Computed values

crystal, symmetry, case, expt., theory, remark, result
BaSrPt, "F-43m, #216", "(110) surface plane, 5.3 Å slab", -, GGA-PBEsol, -, work function φ 2.50 eV
InI2, "Pnna, #52", -, volume = 42.98 Å³/atom (diffraction), PET-OMAD-S (machine-learned potential), -, average volume per atom 40.8 Å³/atom
Sr6Pt2Au, "P-31m, #162", "(10-11) surface plane, 9.5 Å slab", -, HSE, doubtful: it includes the strain energy of another functional's geometry, E_surf 0.49 J/m^2
TiTa2Mo, "Immm, #71", -, -, GGA-PBEsol, -, average volume per atom 16.7 Å³/atom
TiCoSi4, "R-3m, #166", "Ge_Si defect (6-fold site), 1 out of 16", -, GGA-PBEsol, -, "near-Fermi-level density of states (DOS, window half-width ≈ 0.4 eV) 0.343 states/eV per atom"
NaH, "Fm-3m, #225", -, "a = 4.879 Å (fcc), density = 1.39 g/cm³ (cubic)", GGA-PBEsol, -, a-axis lattice constant 4.792 angstrom; theoretical density 1.448 g/cc; mean nearest-neighbour distance 2.396 angstrom; mean separation ⟨d⟩ between sodium and its 6 closest neighbors 2.396 angstrom
Ba4PdAu, "C2/c, #15", -, -, r²SCAN, -, "near-Fermi-level density of states (DOS, window half-width ≈ 0.4 eV) 0.787 states/eV per atom"
In3Ga4Ge2, "P-62m, #189", -, -, SG4, -, "near-Fermi-level density of states (DOS, window half-width ≈ 0.2 eV) 0.418 states/eV per atom"
Zr2TaMoC4, "R3m, #160", "(11-20) surface plane, 6.4 Å slab", -, HISS, -, "near-Fermi-level density of states (DOS, window half-width ≈ 0.2 eV) 0.285 states/eV per atom"
Fr2WOCl5, "I4mm, #107", -, -, GGA-PBEsol, -, average volume per atom 30.0 Å³/atom
AgBiTe2, "R-3m, #166", "P_Te defect, 1 out of 14", -, LDA, -, "near-Fermi-level density of states (DOS, window half-width ≈ 0.4 eV) 0.340 states/eV per atom"
TiIr2In, P4/mmm, -, -, GGA-PBEsol, -, bulk modulus B_0 209 GPa
Ga3NPAs, "Imm2, #44", "(010) surface plane, 5.5 Å slab", -, AM05, -, ionization potential (IP) 4.62 eV
As2S5, "Fdd2, #43", "Se_S defect (next to 2 As), 1 out of 30", -, r²SCAN, doubtful: it includes the strain energy of another functional's geometry, substitutional energy 0.07 eV
Ti6AuAs2, "P-62m, #189", "(10-10) surface plane, 12.1 Å slab", -, r²SCAN+D3(BJ)-ATM+SOC, -, work function φ 4.05 eV
Fe5Ir, "P4/mmm, #123", "(110) surface plane, 7.9 Å slab", -, HSE, -, "near-Fermi-level density of states (DOS, window half-width ≈ 0.2 eV) 0.363 states/eV per atom; spin polarisation in the vicinity of the Fermi level -41.68 %; largest single-site spin moment (m_max) 3.426 μ_B"
ZrMo2VS8, "Pmm2, #25", "Te_S defect (next to 2 Mo and 1 V), 1 out of 16", -, LDA, doubtful: it includes the strain energy of another functional's geometry, substitutional energy 1.00 eV
Hf3Ti3Ge2Si, "P-62m, #189", "(10-10) surface plane, 6.0 Å slab", -, r²SCAN+SOC, -, "near-Fermi-level density of states (DOS, window half-width ≈ 0.2 eV) 1.207 states/eV per atom"
Ru2IrO6, -, "(0001) film, about 8 Å thick ({111} on the underlying cubic axes)", -, rMS-RPBEl, -, work function φ 5.32 eV
half-Heusler TmPtSb, -, -, -, LDA, -, magnetization M 0.54 μB/atom
CrNi7, "P-6m2, #187", "Pd_Ni defect (site 3 of 3), 1 out of 21", -, HISS, -, "near-Fermi-level density of states (DOS, window half-width ≈ 0.4 eV) 0.268 states/eV per atom; spin polarisation in the vicinity of the Fermi level 2.15 %; largest single-site spin moment (m_max) 3.542 μ_B"
InGa2Sn, "P4/nmm, #129", -, -, GGA-PBEsol, -, average volume per atom 22.3 Å³/atom
HfO2, Pbcn, "(100) surface, 9.8 Å film", -, GGA-PBEsol, -, E_surf 1.90 J/m^2
RhPtPd2Ga2, "Pmc21, #26", -, -, LDA, doubtful: it includes the strain energy of another functional's geometry, heat of formation -0.57 eV atom⁻¹
Pt6Ga8Si, R-3, -, -, r²SCAN, -, "near-Fermi-level density of states (DOS, window half-width ≈ 0.4 eV) 0.205 states/eV per atom"
D024 TiPt3, "P63/mmc, #194", "Sr_Ti defect (site 2 of 2), 1 out of 12", -, r²SCAN, -, substitutional energy 1.95 eV
ZrMnP, Pnma, -, -, r²SCAN, -, average volume per atom 14.8 Å³/atom
InAl5AsSb5, P3m1, "Cd substituting for Al (site 1 of 5), 1 in 20", -, GGA-PBEsol, -, theoretical ε(lowest unoccupied) − ε(highest occupied) 0.000 eV
Mg2Ag4Ga2OF13, "P1, #1", near configuration, -, PBE0, -, theoretical ε(lowest unoccupied) − ε(highest occupied) 1.976 eV; total spin magnetic moment of the cell 2 μ_B; largest single-site spin moment (m_max) 0.598 μ_B
SrRhCoSi2, I-4m2, "neutral Co vacancy, 25-atom cell, from the pure elements", -, LDA, doubtful: it includes the strain energy of another functional's geometry, formation energy E_f 1.90 eV
MgAg2In, Fm-3m, "(110) surface, 7.0 Å film", -, MS-B86bl, -, work function φ 4.16 eV
La3CuO6, -, "(110) slab, ~10 Å thick, indexed on the ordered crystal's axes", -, WC, -, ionization potential (IP) 5.18 eV